Calculated properties

At the r²SCAN level, Fe2TiSi in Fm-3m shows a bulk modulus of 251 GPa. According to r²SCAN, BaLa2PdO5 in P4/mbm has a bulk modulus of 123 GPa. At the r²SCAN level, MgHfN2 in R-3m shows a bulk modulus of 197 GPa. According to r²SCAN, TaON in P21 has a bulk modulus of 227 GPa. At the r²SCAN level, ZrGa2 in P4/nmm shows a bulk modulus of 111 GPa. According to r²SCAN, MgO has a bulk modulus of 167 GPa. In experiments on it, the bulk modulus is 160 GPa (periclase, single crystal, 298 K, adiabatic). According to r²SCAN, Zn4P6N12S in I-43m has a bulk modulus of 165 GPa. At the r²SCAN level, La3CuSnS7 in P63 shows a bulk modulus of 57 GPa. At the r²SCAN level, IrGa2 in Fm-3m shows a bulk modulus of 153 GPa. At the r²SCAN+rVV10 level, AlSbO4 in I41md shows a bulk modulus of 227 GPa. According to r²SCAN, CuBe2O2F in Cmc21 has a bulk modulus of 142 GPa. According to r²SCAN, NdLuO2Se in Pnnm has a bulk modulus of 115 GPa. At the r²SCAN+rVV10 level, AlTaO4 in Cmmm shows a bulk modulus of 244 GPa. According to r²SCAN, MgF2 in Pbcn has a bulk modulus of 102 GPa. In experiments on it, the bulk modulus is 69 GPa (α-PbO2 type). At the r²SCAN level, wurtzite CuI shows a bulk modulus of 43 GPa. When CuI (F-43m) is measured, the bulk modulus is 36.6 GPa (powder, high-pressure neutron diffraction). At the r²SCAN level, BeCo2O4 in Pnma shows a bulk modulus of 255 GPa. At the r²SCAN level, K2NiF4-type Ca2SiO4 shows a bulk modulus of 172 GPa. As measured, Ca2SiO4 (P21/c) has a bulk modulus of 103 GPa (powder). At the r²SCAN level, K2Pd6Sb in C2/m shows a bulk modulus of 80 GPa. According to r²SCAN, La2LuScO6 in C2/m has a bulk modulus of 155 GPa. At the r²SCAN level, LiAlGeO4 in Imma shows a bulk modulus of 164 GPa. At the r²SCAN level, Mg2ThN2 in P-3m1 shows a bulk modulus of 132 GPa. At the r²SCAN level, BaY2PdO5 in P4/mbm shows a bulk modulus of 146 GPa. According to r²SCAN, BaY2NiO5 in P4/mbm has a bulk modulus of 155 GPa. According to r²SCAN+rVV10, ZrGeO4 in I41/a has a bulk modulus of 234 GPa. As measured, it has a bulk modulus of 238 GPa.